DFT results

Q: What does HSE06@PBE give for strontium aluminum tantalum oxide (Sr₂AlTaO₆) (P4/mmm) (pressurized to 6 GPa)?
A: The theoretical E_g^dir is 3.492 eV.

Q: What does PW91 give for lead hafnium titanium oxide (Pb₃HfTi₂O₉) (P3̄m1)?
A: The theoretical E_g^dir is 2.262 eV.

Task: estimate the HSEsol result for CO2 (P6222).
Answer: theoretical E_g^dir 8.717 eV

Task: estimate the HSE06@PBE result for Ca2HfSnO6 (I4/m) (on the lattice of Sr2HfSnO6).
Answer: theoretical E_g^dir 5.106 eV

Task: estimate the PBE0@PBE result for fluorite CaF₂ (-1% (001) biaxial strain).
Answer: theoretical E_g^dir 10.63 eV
Experiment gives unstrained CaF2 (Fm-3m) a smallest direct gap of 12.1 eV (far-UV reflectance).

Task: estimate the HSEsol result for chromium silicide (CrSi₂) (P6₄22).
Answer: theoretical E_g^dir 1.559 eV
As measured, it has a smallest direct gap of 0.67 eV (optical absorption).

Q: What does PBE0@PBE give for cubic SnO₂ (Pa3̄)?
A: The theoretical E_g^dir is 2.673 eV.
As measured, SnO2 (P42/mnm) has a band gap of 3.7 eV (n-type).

Q: What does GW (G₀W₀@LDA) give for tin sulfide (SnS₂) (I4̄2d)?
A: The theoretical E_g^dir is 3.035 eV.
When SnS2 (CdI2 type (C6), P-3m1) is measured, the smallest direct gap is 2.88 eV (direct transition, optical absorption).